{"compound": "AgCsBr2I", "space_group": "No. 139", "method": "LDA", "reflectance at 589 nm [%]": 7.463, "refractive index at 589 nm": 0.928, "extinction coefficient at 589 nm": 0.542, "refractive index at 193 nm": 2.216, "extinction coefficient at 193 nm": 0.946}
{"compound": "IrSiP", "space_group": "No. 31", "system": "+0.75% biaxial strain in the (010) plane", "method": "PET-OMat-S (machine-learned potential)", "volume [Å³ per atom]": 15.5}
{"compound": "Al2GaScO6", "space_group": "No. 164", "system": "-1.5% uniaxial strain along [0001]", "method": "GGA-PBEsol", "volume [Å³ per atom]": 9.9}
{"compound": "CoOs4Hf5", "space_group": "No. 123", "method": "PBEsol+DMFT", "largest lasting moment of a d shell in the paramagnet [μB]": 0.459, "largest instantaneous moment of a d shell [μB]": 1.498, "mass enhancement of the quasiparticles": 1.328}
{"compound": "HfSn2S6", "system": "2D slab, on the lattice of Sn2PtS6", "method": "MS0", "electron affinity [eV]": 5.35}
{"compound": "Cs2KAg3O6", "space_group": "C2/m", "system": "on the lattice of KRb2Ag3O6", "method": "GGA-PBEsol", "mean electron mass [electron masses]": 0.67}
{"compound": "CdSiN2", "space_group": "No. 122", "method": "DD-r²SCANH", "calculated band gap [eV]": 3.47}
{"compound": "Pd4MnTi3", "space_group": "No. 123", "system": "-2.4% biaxial strain in the (001) plane", "method": "r²SCAN", "lattice constant a [Å]": 3.034, "lattice constant c [Å]": 12.71, "density [g/cm³]": 8.865, "mean distance to the nearest neighbour [Å]": 2.606, "shortest distance from Pd to its first shell of neighbours [Å]": 2.620, "longest distance from Pd to its first shell of neighbours [Å]": 3.413}
{"compound": "Ru2PtNiBa2Ge4", "space_group": "No. 115", "system": "+2.25% biaxial strain in the (001) plane", "method": "HSE06", "calculated band gap [eV]": 0.00}
{"compound": "ZnFeBa2N", "space_group": "No. 123", "method": "rev-vdW-DF2", "remark": "not the ground state; doubtful", "energy of formation [eV per atom]": -0.35}
{"compound": "Al6Pt2Mo2Nb", "space_group": "No. 8", "method": "PET-OMat-S (machine-learned potential)", "remark": "without LO-TO splitting", "top optical phonon [cm⁻¹]": 354}
{"compound": "Hg3Cd3Se2Te4", "space_group": "No. 8", "method": "HSE06", "lattice constant a [Å]": 16.82, "lattice constant b [Å]": 4.545, "lattice constant c [Å]": 10.83, "density [g/cm³]": 6.695, "mean distance to the nearest neighbour [Å]": 2.744, "β of the conventional cell [°]": 105.6}
{"compound": "Li3GdSb2", "space_group": "P-3m1", "method": "PET-OMat-S (machine-learned potential)", "energy of formation [eV per atom]": -0.84}
{"compound": "Cu2MnSn", "space_group": "Fm-3m", "system": "spins parallel", "method": "r²SCAN", "volume [Å³ per atom]": 14.9, "observed": "Cu2MnSn (Fm-3m): volume = 14.72 Å³/atom (diffraction)"}
{"compound": "CuPd5Ti2", "space_group": "No. 139", "system": "on the lattice of Mn2Pd5Cu", "method": "GGA-PBEsol", "density of states within about 0.2 eV of the Fermi level [states/eV per atom]": 1.071, "spin polarisation near the Fermi level [%]": 44.62, "largest spin moment on one atom [μB]": 0.337}
{"compound": "CoRhCaP2", "space_group": "No. 119", "method": "GGA-PBEsol", "bulk modulus [GPa]": 130}
{"compound": "C6H3F3", "space_group": "No. 15", "system": "at 1.5 GPa", "method": "rVV10", "mean electron mass [electron masses]": 2.74}
{"compound": "In4NSb3", "space_group": "No. 23", "system": "at 8 GPa", "method": "GGA-PBEsol", "lattice constant a [Å]": 3.137, "lattice constant b [Å]": 7.508, "lattice constant c [Å]": 14.36, "density [g/cm³]": 8.232, "mean distance to the nearest neighbour [Å]": 2.472, "shortest distance from Sb to its first shell of neighbours [Å]": 2.866}
{"compound": "Hg5MgSeTe5", "space_group": "No. 156", "method": "HSE06", "calculated band gap [eV]": 0.20}
{"compound": "GaNi5Si", "space_group": "No. 123", "method": "SevenNet-l3i5 (machine-learned potential)", "energy of formation [eV per atom]": -0.36}
{"compound": "SnCa4Te5", "space_group": "No. 139", "method": "GGA-PBEsol", "remark": "without LO-TO splitting", "top optical phonon [cm⁻¹]": 185}
{"compound": "Ni3MnHf2", "space_group": "No. 166", "method": "r²SCAN", "density of states within about 0.2 eV of the Fermi level [states/eV per atom]": 0.666, "spin polarisation near the Fermi level [%]": -24.38, "largest spin moment on one atom [μB]": 3.123}
{"compound": "SiSe2 (silicon diselenide)", "space_group": "No. 164", "system": "-3% uniaxial strain along [11-20], other dimensions held", "method": "HSE06+D3", "calculated smallest direct gap [eV]": 1.902, "energy relative to the unstrained cell [meV/atom]": 11.37, "uniaxial stress, positive in tension [GPa]": -5.824}
{"compound": "Pt2NiCo", "space_group": "No. 187", "method": "TM", "calculated band gap [eV]": 0.00}
{"compound": "Na2CN2 (disodium cyanamide)", "space_group": "No. 12", "method": "sX-LDA", "calculated smallest direct gap [eV]": 4.193}
{"compound": "RbCaH3 (rubidium calcium hydride)", "space_group": "No. 221", "system": "+2.4% biaxial strain in the (001) plane", "method": "HSE06", "remark": "doubtful", "mean electron mass [electron masses]": 0.49}
{"compound": "Sn2Rh", "space_group": "No. 64", "system": "-1% biaxial strain in the (010) plane", "method": "r²SCAN", "longest distance from Rh to its first shell of neighbours [Å]": 2.885, "strain normal to the (010) plane [%]": 0.788}
{"compound": "MgTiO3", "space_group": "Cmcm", "method": "GGA-PBEsol", "energy of formation [eV per atom]": -2.96, "observed": "MgTiO3 (R-3): formation enthalpy = -1572 kJ/mol (powder, 298 K, quoted from thermochemical tables)"}
{"compound": "Ti2TaS2Se4", "space_group": "No. 8", "system": "on the lattice of TaSn2S2Se4", "method": "r²SCAN", "net moment [μB per atom]": 0.11}
{"compound": "CoPtNi2Si4", "space_group": "I4mm", "system": "+2.4% biaxial strain in the (001) plane", "method": "MACE-MPA-0 (machine-learned potential)", "energy relative to the unstrained cell [meV/atom]": 7.769, "mean in-plane stress, positive in tension [GPa]": 3.836}
{"compound": "NiAg3", "space_group": "P4/nmm", "method": "EAM (force field)", "lowest optical phonon at the zone centre (negative if imaginary) [cm⁻¹]": 45.77}
{"compound": "TiCr2NiO6", "space_group": "No. 146", "method": "optB88-vdW", "net moment [μB per atom]": 0.40}